compound & space group & case & lab value & functional & remark & result \\
\hline
CsCl-type CaO & - & - & CaO (Fm-3m): volume = 13.91 Å³/atom (diffraction) & r²SCAN+rVV10 & - & volume per atom 12.1 A^3/atom \\
NaBiGa2O6 & R3 & - & - & r2SCAN meta-GGA & - & E$_{f}$ -1.60 eV atom⁻¹ \\
CsNiS$_{2}$ & Immm & - & - & r²SCAN+rVV10 & - & density 3.89 g/cm3; decomposition energy (negative if stable) 97 meV/atom; atomisation energy per atom 3.77 eV atom⁻¹ \\
NaLi$_{2}$B$_{2}$O$_{4}$F & C2/c & - & - & r2SCAN meta-GGA & - & total magnetic moment per atom 0.00 μ_B/atom \\
VFeBC & Cmcm & - & - & r2SCAN meta-GGA & - & volume per atom 8.5 A^3/atom \\
PbB$_{2}$O$_{3}$F$_{2}$ & Iba2 & - & - & r²SCAN+rVV10 & - & E$_{f}$ -2.61 eV atom⁻¹ \\
Y$_{3}$In & P6$_{3}$/mmc & - & - & r2SCAN meta-GGA & - & density 5.43 g/cm3; decomposition energy (negative if stable) 20 meV/atom; atomisation energy per atom 4.04 eV atom⁻¹; density of states at the Fermi energy 0.76 per eV per atom \\
Mn(OH)Cl & P6$_{3}$mc & - & - & r²SCAN+U+rVV10 & - & E$_{f}$ -1.58 eV atom⁻¹ \\
RaSrMo$_{2}$O$_{8}$ & P-3m1 & - & - & HSE06 hybrid DFT & - & E$_{f}$ -2.51 eV atom⁻¹ \\
Ti2Os2Be & I4/mmm & - & - & r²SCAN+rVV10 & - & E$_{f}$ -0.30 eV atom⁻¹ \\
NiIrZnGa & F-43m & - & - & r2SCAN meta-GGA & - & maximum on-site magnetic moment 0.11 μB; magnetization 0.03 T; absolute spin polarisation at the Fermi level 6 %; energy by which FM order is favored over the best competing order 0.0 meV per magnetic atom \\
CdZnS2 & Pmc21 & - & - & DD-RSH-CAM with spin-orbit coupling & - & calculated DD-RSH-CAM direct–fundamental gap difference E$_{g}$,dir − E$_{g}$ 0.00 eV \\
GdNiAl$_{4}$ & Cmcm & - & - & r2SCAN meta-GGA & - & G-modulus 66.6 GPa; Young's modulus E 163 GPa \\
FeIBr & Cm & - & - & r²SCAN+U & - & volume per atom 30.7 A^3/atom \\
CdNiTc2O6 & R3 & - & - & r²SCAN+U & - & calculated electronic band gap 1.49 eV \\
TlMnZrF$_{7}$ & Cmcm & - & - & DFT (PBE) & - & maximum on-site magnetic moment 4.24 μB; magnetization 0.00 T; energy by which FM order is favored over the best competing order -1 meV per magnetic atom \\
Rh$_{3}$Sn & I4/mmm & spin-restricted & - & r2SCAN meta-GGA & - & bulk modulus B 224 GPa \\
CeMg2Si2-type BaPd$_{2}$As$_{2}$ & - & - & - & r2SCAN meta-GGA & - & volume per atom 22.3 A^3/atom \\
CsTl$_{4}$BrF$_{4}$ & Cmmm & gap: HSE06, wavelength: 589, thickness: 500 & - & r²SCAN+rVV10 with independent particles and HSE06's gap, at long wavelengths & - & n(0) (IPA) 1.98; static birefringence Δn (IPA) 0.041 \\
Pd$_{6}$BeIn$_{2}$ & P-62m & - & - & r2SCAN meta-GGA & - & E$_{f}$ -0.49 eV atom⁻¹ \\
FrAt & Pm-3m & - & - & r²SCAN+rVV10 & - & total magnetic moment per atom 0.00 μ_B/atom \\
ThCo$_{3}$Cu$_{2}$ & R3m & - & - & r2SCAN meta-GGA & - & maximum on-site magnetic moment 1.63 μB; magnetization 0.00 T; absolute spin polarisation at the Fermi level 0.0 %; energy by which FM order is favored over the best competing order -18 meV per magnetic atom \\
Ba2GdNbO6 & I4/m & - & - & r2SCAN meta-GGA & the magnetic order is undecided & total magnetic moment per atom 0.70 μ_B/atom \\
BiAuBr$_{6}$ & C2/c & - & - & r²SCAN+rVV10 & - & total magnetic moment per atom 0.00 μ_B/atom \\